C7H12O4 (C2): calculated and measured properties

Volume: calculated: r²SCAN+rVV10 8.19 Å³/atom | lab: 8.67 Å³/atom (173 K, diffraction)